{"compound": "Hf3C2", "space_group": "P-3m1", "method": "PBEsol", "incompressibility [GPa]": 169}
{"compound": "SnSi₂O₆", "space_group": "#21", "system": "(001) biaxial strain, ε_∥ = +2.4%, ε_⊥ = 0", "method": "mBJ", "average electron effective mass [mₑ]": 0.80}
{"compound": "Cu₄As₆N₁₂O", "space_group": "#217", "system": "lattice parameters set to Cu₄P₆N₁₂O values", "method": "PBEsol", "near-Fermi-level density of states (DOS, window half-width ≈ 0.4 eV) [states/eV per atom]": 0.453}
{"compound": "MgHg3Se4", "space_group": "Pc", "method": "GW (G0W0 from HSE06)", "theoretical bandgap energy [eV]": 0.5}
{"compound": "Cs2NaFeF6", "space_group": "Fm-3m", "method": "GW (G0W0 from r²SCAN)", "theoretical bandgap energy [eV]": 7.0}
{"compound": "NaCu2AsSe4", "space_group": "P-42m", "method": "HSE06", "theoretical bandgap energy [eV]": 0.0}
{"compound": "Ti₄FeRh", "space_group": "#123", "system": "-1% uniaxial deformation along [110]", "method": "LDA", "near-Fermi-level density of states (DOS, window half-width ≈ 0.2 eV) [states/eV per atom]": 0.867}
{"compound": "Cd2Sn2SiO8", "space_group": "C2/m", "system": "at 10 GPa", "method": "PBEsol", "remark": "doubtful: the cells may differ in a second way, such as a distortion that only some of them made, so their differences needn't come from the stated change", "average electron effective mass [mₑ]": 0.21}
{"compound": "Hf₂CSe MAX phase", "system": "+2.4% biaxial strain parallel to (0001)", "method": "r2SCAN", "near-Fermi-level density of states (DOS, window half-width ≈ 0.2 eV) [states/eV per atom]": 0.173, "strain energy per atom [meV/atom]": 19.05, "avg. in-plane stress (+ = tension) [GPa]": 7.844}
{"compound": "Pb₂CdSnTe₄", "space_group": "#160", "system": "at 1 GPa", "method": "SCAN", "theoretical bandgap energy [eV]": 0.2}
{"compound": "CaGdPTe", "space_group": "#160", "method": "AM05+U", "atomic volume [Å3/atom]": 27}
{"compound": "C₆H₇FO₃", "space_group": "#1", "method": "HSE06+D3", "remark": "doubtful: two programs disagree under rVV10", "a-axis lattice constant [Å]": 5.144, "unit cell dimension b [Å]": 5.248, "lab value": "a = 5.172, b = 5.281, c = 6.082 Å (150 K, X-ray diffraction, on the paper's own axes)"}